Computed values

r2SCAN gives Tl₂MgCl₂I₂ (space group #139) (at 1.5 GPa) an atomic volume of 30.2 Å^3/atom.

r2SCAN gives TaCo₄Ge₅ (space group #123) (remark: doubtful: the cell is unstable against strain in DFT) an elastic tensor component C11 of 258.9 GPa, an elastic tensor component C12 of 113.2 GPa, an elastic tensor component C13 of 131.8 GPa, an elastic tensor component C33 of 238.5 GPa and an elastic tensor component C44 of 23.85 GPa.

AM05 gives Mo₁₀Si₆C (space group #162) (remark: doubtful: it includes the strain energy of another functional's geometry) a formation energy of -0.44 eV atom⁻¹.

PBEsol gives HfSiC2 (space group R3m) (+0.75% uniaxial strain along [0001]) a strong-absorption onset (α = 10 μm⁻¹) of 1.646 eV, a power reflection coefficient at 589 nm of 37.21 %, a real refractive index (589 nm) of 3.827, an extinction coefficient k at 589 nm of 1.038, a real refractive index (193 nm) of 2.212 and an extinction coefficient k at 193 nm of 2.130.

r2SCAN gives NbCoSi (space group F-43m) (on the lattice of MoCoSi) a magnetic moment of 0.00 μB per atom.

r2SCAN gives Mg₂AlSi₂ (space group #71) (uniaxial ε_[010] = +1.6%, ε⊥ = 0) an electronic DOS in a window of about ±0.2 eV centered on the Fermi energy of 0.325 states/eV per atom, an energy relative to the unstrained structure of 2.802 meV per atom and a tension-positive uniaxial stress of 2.750 GPa.

r2SCAN predicts that calcium metavanadate (CaV₂O₆) (space group #12) has a d_min(V–first shell) of 1.632 Å and a distance from vanadium to the furthest atom in its first coordination sphere of 1.985 Å.

PBEsol gives CaHfN2 (space group I41/amd) an atomic volume of 12.6 Å^3/atom.

PET-OMat-S (machine-learned potential) predicts that Zr₄RuRh (space group #123) has an atomic volume of 19.3 Å^3/atom.

EAM (force field) gives Fe2CoPt3 (space group P2/m) a lowest optical phonon frequency at Γ (imaginary shown as negative) of 59.35 cm-1.

PBEsol gives PbZn5Te6 (space group P3m1) a formation energy of -0.33 eV atom⁻¹.

MACE-MPA-0 (machine-learned potential) predicts that KHgTe (space group C2/m) has a lowest optical phonon frequency at Γ (imaginary shown as negative) of 33.38 cm-1.

r2SCAN gives PtNi₈ (space group #139) (ferromagnetic order) a formation energy of -0.03 eV atom⁻¹.

BLYP predicts that TiRu₂MoN₄ (space group #164) has a computed band gap of 0.00 eV.

HSE06 gives zinc hexafluorostannate (ZnSnF₆) (space group #148) a computed direct band gap of 6.128 eV.

r2SCAN gives Hf₆MoSi (space group #200) a mass density of 12.52 g/cm^3, a nearest-neighbor distance averaged over all atoms of 2.780 Å, a lattice constant a of 5.412 Å and an average distance from the Mo site to its 12 nearest neighbors of 3.023 Å.

r2SCAN predicts that thallium manganese fluoride (TlMnF₃) (space group #221) has a maximum site-projected spin moment of 4.577 μ_B. Measurements on it find an ordered moment of 4.9 μB (cubic perovskite, for Mn, 4.2 K, neutron diffraction).

r2SCANh gives Na₂PbF₂I₄ (space group #139) a computed band gap of 1.06 eV.

PBEsol predicts that Pb₂Cd₃Se₃Te₂ (space group #160) has an atomic volume of 34.3 Å^3/atom.

r2SCAN+D3(BJ) gives TiAs₂O₆F₂ (space group #164) an atomic volume of 13.7 Å^3/atom.

SCAN gives CsAsH (space group #12) a computed band gap of 0.84 eV.

r2SCAN gives magnesium pyroarsenate (Mg₂As₂O₇) (space group #2) a strong-absorption onset (α = 10 μm⁻¹) of 5.354 eV, a power reflection coefficient at 589 nm of 7.796 %, a real refractive index (589 nm) of 1.775, an extinction coefficient k at 589 nm of 0.000, a real refractive index (193 nm) of 1.971 and an extinction coefficient k at 193 nm of 0.366.

PBEsol predicts that Ta5Fe (space group Cmmm) (spins ferromagnetic) has an atomic volume of 16.4 Å^3/atom.

HSE06 predicts that Au₂CuGa (space group #123) has a computed band gap of 0.00 eV.

r2SCAN predicts that Li₂GeTe₃ (space group #8) (Cm atomic arrangement) has an atomic volume of 29.2 Å^3/atom.

PBEsol predicts that LaGa₂Si₂ (space group #164) (remark: without LO-TO splitting) has an ω_max(Γ) of 317 cm-1.

PET-OMat-S (machine-learned potential) gives In₄Al₂NAs₅ (space group #156) (-3% (0001) biaxial strain, out-of-plane dimension fixed) an energy relative to the unstrained structure of 20.19 meV per atom and an average in-plane stress (σxx + σyy)/2 (tensile > 0) of -4.573 GPa.

PET-OMat-S (machine-learned potential) predicts that Rh₅CuGa₄ (space group #123) has a formation energy of -0.55 eV atom⁻¹.

r2SCAN-L predicts that Ba₃Sc₂Cr₂As₂O₅ (space group #139) (ε_biax = -3% in the (100) plane) has an electronic DOS in a window of about ±0.4 eV centered on the Fermi energy of 0.280 states/eV per atom and a maximum site-projected spin moment of 3.140 μ_B.

r2SCAN gives wakefieldite (yttrium orthovanadate) an elastic tensor component C33 of 319.1 GPa, an elastic tensor component C44 of 49.99 GPa, a νH of 0.332, a longitudinal sound velocity vl (polycrystalline) of 7.073 km s⁻¹, a transverse wave speed cT in a polycrystalline solid of 3.551 km s⁻¹ and a Debye temperature from elastic constants of 500.0 K. Experiment gives it a C33 of 313.7 GPa (zircon, 300 K, ultrasonic) and a C44 of 48.2 GPa (zircon, 300 K, ultrasonic). Experiment gives YVO4 (I41/amd) a Poisson's ratio of 0.33 (single crystal, Nd-doped).

HSE06+D3 gives CS₁₄ (space group #166) (at 2 GPa) a computed direct band gap of 3.488 eV.

PET-OMat-S (machine-learned potential) predicts that Ca₂BO₃F (space group #167) (remark: without LO-TO splitting) has an ω_max(Γ) of 1185 cm-1.